| crystal | symmetry | case | theory | remark | top zone-centre optical mode [cm-1] | experiment |
|---|---|---|---|---|---|---|
| chalcopyrite copper aluminum ditelluride | - | (001) in-plane biaxial strain of -2.4% | GGA-PBEsol | without LO-TO splitting | 329 | - |
| Rh₂ZnGe (rhodium zinc germanide) | P4/mmm | - | GGA-PBEsol | without LO-TO splitting | 235 | - |
| Ta-Cr compound TaCr₂ | Fd-3m | -1% [111] uniaxial strain | r²SCAN | without LO-TO splitting | 419 | - |
| V₂H (divanadium hydride) | C222 | - | GGA-PBEsol | without LO-TO splitting | 1574 | - |
| Ta5Rh | P4/mmm | -2% biaxial strain in the (001) plane | PET-OMat-S (machine-learned potential) | without LO-TO splitting | 186 | - |
| double perovskite strontium aluminum tantalate | - | -1.2% [001] uniaxial strain | r²SCAN | without LO-TO splitting | 877 | - |
| TiNiGe (titanium nickel germanide) | Pnma | (001) in-plane biaxial strain of +1.5% | GGA-PBEsol | without LO-TO splitting | 305 | - |
| Ni2CuGa3 | P-3m1 | - | GGA-PBEsol | without LO-TO splitting | 222 | - |
| SrP₄ (strontium phosphide) | P2₁/c | - | GGA-PBEsol | without LO-TO splitting | 473 | - |
| Al₇P₃AsSb₃ | R3m | - | r²SCAN | without LO-TO splitting | 448 | - |
| Cd₃SnTe₄ (cadmium tin telluride) | I-42m | cell parameters taken from Zn₃SnTe₄ | DFT-LDA | without LO-TO splitting | 204 | - |
| ordered W₀.₇₅Mo₀.₂₅Se₂ | P-6m2 | (0001) in-plane biaxial strain of -1.2% | rVV10 | without LO-TO splitting | 334 | - |
| BN (boron nitride) | F-43m | under +2.25% shear between [110] and [001] | HSE | without LO-TO splitting | 1113 | unstrained BN (zinc blende, F-43m): highest zone-centre phonon = 1055 cm⁻¹ (UV Raman) |
| L12 Mn₃Ge | - | - | GGA-PBEsol | without LO-TO splitting | 306 | - |
| SrAg₂SiS₄ | I222 | - | HSE | without LO-TO splitting | 522 | - |
| SrCaPt3Zn | R3m | +1.5% uniaxial strain along [1-100], other dimensions held | MACE-MPA-0 (machine-learned potential) | without LO-TO splitting | 195 | - |
| Cs₂TlIrCl₆ (cesium thallium iridium chloride) | Fm-3m | - | GGA-PBEsol | without LO-TO splitting | 334 | - |
| wurtzite-derived Mg₂SbN₃ | - | - | GGA-PBEsol | without LO-TO splitting | 731 | - |
| 4H-zinc sulphide | - | +1.2% [11-20] uniaxial strain | GGA-PBEsol | without LO-TO splitting | 336 | unstrained ZnS (F-43m): highest zone-centre phonon = 278 cm⁻¹ (at 16 K, by Raman scattering) |
| Sr₂Sb₂O₂S₃ | C2/m | (001) in-plane biaxial strain of -2.4% | r²SCAN | without LO-TO splitting | 654 | - |
| TaS (tantalum monosulfide) | I4₁md | - | GGA-PBEsol | without LO-TO splitting | 390 | - |
| GeC (germanium carbide) | P-6m2 | (0001) in-plane biaxial strain of -1% | GFN1-xTB (tight binding) | without LO-TO splitting | 914 | - |
| ordered Sc₀.₂₅Ga₀.₂₅Al₀.₅N | Cmmm | -1.5% [100] uniaxial strain | r²SCAN | without LO-TO splitting | 769 | - |
| LiNbTe₂ (lithium niobium telluride) | P6₃/mmc | - | optB88-vdW | without LO-TO splitting | 333 | - |